formula & space group & case & theory & remark & result & experiment \\
\hline
GeScSb₃S₇ & #156 & [0001] axis strained uniaxially by -3% & r²SCAN+rVV10 & - & volume 22 Å³ per atom & - \\
VCu₃Se₂S₂ & #35 & (010) in-plane biaxial strain of -2.4% & DFT (r2SCAN) & - & hole mass (harmonic mean over directions) 0.604 m_e; energy relative to the unstrained cell 7.062 meV/atom; mean in-plane stress, positive in tension -2.263 GPa & - \\
Al₂ScLaO₆ & #146 & - & GW (G₀W₀@PBE) & - & computed smallest direct gap 7.097 eV & - \\
PbZnNi₂ & #225 & - & revPBE & - & energy of formation 0.1 eV per atom & - \\
tetragonal BaNi2As2 & I4/mmm & at 1.5 GPa & PET-OMat-S (machine-learned potential) & - & volume 20 Å³ per atom & - \\
NiFe₃ & #221 & in the unit cell of Fe₃Pd & DFT (PBE) & - & density of states within about 0.2 eV of the Fermi level 1.284 states/eV per atom; mean Fermi velocity 2.675 10⁵ m/s; spin polarisation near the Fermi level -74.61 %; largest spin moment on one atom 2.720 μB & - \\
W₃HfGe₂Si₆ & #8 & - & DFT (PBE) & - & computed band gap 0.0 eV & - \\
AlCo & #166 & R3̄m ordering & DFT (PBE) & - & lattice constant a 2.715 Å; lattice constant c 11.69 Å; density 5.739 g/cm³; mean distance to the nearest neighbour 2.500 Å & AlCo (B2, Pm-3m): density = 6.14 g/cm³ (from lattice parameters) \\
Cu₄AgCo & #8 & - & DFT (PBEsol) & - & energy of formation 0.2 eV per atom & - \\
ZnMg₂O₃ & #164 & (0001) in-plane biaxial strain of -0.75% & DFT (PBEsol) & - & computed band gap 3.1 eV & - \\
ordered Sn₀.₅Si₀.₅TeF & #31 & - & DFT (LDA) & - & computed smallest direct gap 0.574 eV & - \\
SnPt2Se6 & P-3m1 & +3% biaxial strain in the (0001) plane & r²SCAN+D3(BJ) & - & volume 23 Å³ per atom & - \\
W4S3Se5 & P3m1 & - & rev-vdW-DF2 & - & computed band gap 0.7 eV & - \\
InBNAs & #160 & - & DFT (PBEsol) & - & density 6.013 g/cm³; mean distance to the nearest neighbour 1.834 Å; lattice constant a 3.454 Å; lattice constant c 17.20 Å; mean distance from the In site to its 3 nearest neighbours 2.167 Å & - \\
CrVO4 & Cmmm & started as P2/m & MACE-MPA-0 (machine-learned potential) & - & volume 10 Å³ per atom & CrVO4 (Cmcm): volume = 11.38 Å³/atom (diffraction) \\
MnLi₂Cl₄ & #69 & - & MACE-MPA-0 (machine-learned potential) & - & bulk modulus 35 GPa & - \\
ordered Zr₂AlSb₀.₅P₀.₅ & #6 & (001) in-plane biaxial strain of +3% & DFT (PBEsol) & - & lattice constant a 5.597 Å; lattice constant b 4.002 Å; lattice constant c 7.027 Å; density 6.030 g/cm³; mean distance to the nearest neighbour 2.712 Å; shortest distance from P to its first shell of neighbours 2.580 Å & - \\
Co₆MoTa & #123 & - & DFT (PBEsol) & - & lattice constant a 5.054 Å; lattice constant c 3.567 Å; density 11.49 g/cm³; mean distance to the nearest neighbour 2.496 Å & - \\
Mo₃NbC₂N₂ & #25 & - & DFT (PBEsol) & - & energy of formation -0.6 eV per atom & - \\
WVS2Se2 & P3m1 & +3% biaxial strain in the (0001) plane & r²SCAN+rVV10 & - & net moment 0.2 μB per atom & - \\
ordered CuCl₀.₇₅Br₀.₂₅ & #156 & - & PET-MAD-S 1.6 (machine-learned potential) & - & bulk modulus 58 GPa & - \\
ordered In₀.₇₅Ga₀.₂₅Se₀.₇₅S₀.₂₅ & #156 & - & r²SCAN+D3(BJ) & - & energy of formation -0.7 eV per atom & - \\
CaC2-type BaC₂ & - & - & PET-MAD-S 1.6 (machine-learned potential) & - & volume 23 Å³ per atom & - \\
Ga₂CrMn & #225 & - & DFT (LDA) & - & volume 12 Å³ per atom & - \\
PbBa₂GeO₆ & #123 & in the unit cell of Ba₂PbSnO₆ & r²SCAN+rVV10 & - & density of states within about 0.2 eV of the Fermi level 0.381 states/eV per atom & - \\
Ta₂Zr & #139 & [001] axis strained uniaxially by +1.5% & EAM (force field) & - & lowest optical phonon at the zone centre (negative if imaginary) 122.9 cm⁻¹ & - \\
AlVO2Se2 & P-6m2 & at 6 GPa & LDA+U & - & density of states within about 0.2 eV of the Fermi level 0.364 states/eV per atom; largest spin moment on one atom 0.881 μB & - \\
PbCuF₆ & #2 & - & DFT (PBEsol) & - & largest spin moment on one atom 0.768 μB & - \\
Mo2S3Te & P3m1 & - & vdW-DF-cx & doubtful: it includes the strain energy of another functional's geometry & energy of formation -0.9 eV per atom & - \\
Cu₄Ag₂Ni & #107 & (001) in-plane biaxial strain of -1.5% & DFT (PBEsol) & - & lattice constant a 2.720 Å; lattice constant c 23.96 Å; density 9.903 g/cm³; mean distance to the nearest neighbour 2.513 Å; shortest distance from Ni to its first shell of neighbours 2.428 Å; longest distance from Ni to its first shell of neighbours 2.430 Å & - \\
ordered Sc₀.₈In₀.₂N & #87 & - & PET-OMat-S+D3(BJ) (machine-learned potential) & - & volume 12 Å³ per atom & - \\
Al₂NiNb & #119 & (001) in-plane biaxial strain of +3% & DFT (PBEsol) & - & lattice constant a 3.887 Å; lattice constant c 7.814 Å; density 5.784 g/cm³; mean distance to the nearest neighbour 2.748 Å; shortest distance from Ni to its first shell of neighbours 2.748 Å; longest distance from Ni to its first shell of neighbours 2.756 Å & - \\